Computed values

When NbOCl2Br [C2/m] (at 4 GPa) is calculated with r²SCAN, the computed VBM–CBM gap is 2.35 eV.
When MgCdSTe [P3m1] (-0.5% uniaxial strain parallel to [0001]) is calculated with HSEsol, the computed VBM–CBM gap is 1.48 eV.
When Ba2LaRuO6 [R-3] (+1% uniaxial strain parallel to [0001]) is calculated with HSE (remark: not the ground state), the computed VBM–CBM gap is 2.24 eV.
When Rb2Ra2S3 [C2/m] is calculated with r2SCANh, the computed VBM–CBM gap is 2.53 eV.
When AlAsSiS [P3m1] is calculated with r2SCAN0, the computed VBM–CBM gap is 2.57 eV.
When MgZnSe2 [I-42d] is calculated with DD-RSH-CAM, the computed VBM–CBM gap is 3.51 eV.
When Ru4NiPd3P4 [P-43m] is calculated with HSE, the computed VBM–CBM gap is 0.00 eV.
We ran HSE on CsKHfF6 [P312] and found that its computed VBM–CBM gap is 8.81 eV.
We ran HSEsol on LaRh2In3 [P6/mmm] and found that its computed VBM–CBM gap is 0.00 eV.
We ran LDA on Rb2NaInI4 [P2/m] ((100)-plane biaxial strain: +1.5%) and found that its computed VBM–CBM gap is 2.64 eV.
We ran CAM-B3LYP on HfZrS4 [P2/m] and found that its computed VBM–CBM gap is 4.42 eV.
When GaAl2P2Sb [I-4m2] (pressure: 2 GPa) is calculated with r²SCAN, the computed VBM–CBM gap is 1.23 eV.
We ran HSE12 on Ir2In2B [Immm] (pressure: 1.5 GPa) and found that its computed VBM–CBM gap is 0.00 eV.
We ran r2SCAN+rVV10+SOC on wurtzite InN [P63mc] (remark: doubtful: the gap is so narrow that the bands may be crossed or inverted) and found that its computed VBM–CBM gap is 0.06 eV. As measured, it has a band gap of 0.7 eV (photoluminescence).
We ran HSE on LaCO3F [P-62m] (+2.4% shear strain between [0001] and [11-20]) and found that its computed VBM–CBM gap is 6.84 eV.
We ran DD-RSH-CAM on Ge3TiO8 [Pmmm] and found that its computed VBM–CBM gap is 4.51 eV.